First-principles data

We ran DFT-PBEsol on BST 50/50 (BaSrTi2O6) [P4mm] and found that its mean atomic volume is 12 Å³ per atom.
We ran DFT-r2SCAN on rhombohedral bismuth iron oxide [R3c] (at 2.5 GPa) and found that its mean atomic volume is 12 Å³ per atom. In the lab, BiFeO3 (R3c) at ambient pressure shows a volume of 12.40 Å³/atom (10 K, diffraction).
When antifluorite dilithium sulfide [Fm-3m] is calculated with AM05, the mean atomic volume is 15 Å³ per atom. In the lab, it shows a volume of 15.62 Å³/atom (diffraction).
When SnPbSi6 [R3m] is calculated with GFN1-xTB (tight binding), the mean atomic volume is 25 Å³ per atom.
When NiAu2O4 [I41/a] is calculated with DFT-PBE, the mean atomic volume is 12 Å³ per atom.
We ran WC on SiC [P-6m2] and found that its mean atomic volume is 9 Å³ per atom. When SiC (24-layer polytype, R3m) is measured, the volume is 10.37 Å³/atom (diffraction).
When cubic zinc(II) sulfide (-0.75% uniaxial strain along [111]) is calculated with MS2, the mean atomic volume is 20 Å³ per atom. When unstrained ZnS (F-43m) is measured, the volume is 19.84 Å³/atom (diffraction).
We ran DFT-PBEsol on FeCo3PtNi3 [Pmm2] (+1.2% uniaxial strain along [010]) and found that its mean atomic volume is 11 Å³ per atom.
We ran MACE-MPA-0 (machine-learned potential) on CeRhIn5 [P4/mmm] and found that its mean atomic volume is 24 Å³ per atom.
When ZrSiC2 [R3m] (+0.8% uniaxial strain along [0001]) is calculated with DFT-PBEsol, the mean atomic volume is 13 Å³ per atom.
When Si2GeSn [Cm] (-1.2% uniaxial strain along [100]) is calculated with GFN1-xTB (tight binding), the mean atomic volume is 25 Å³ per atom.
We ran SevenNet-l3i5 (machine-learned potential) on rutile platinic oxide and found that its mean atomic volume is 11 Å³ per atom.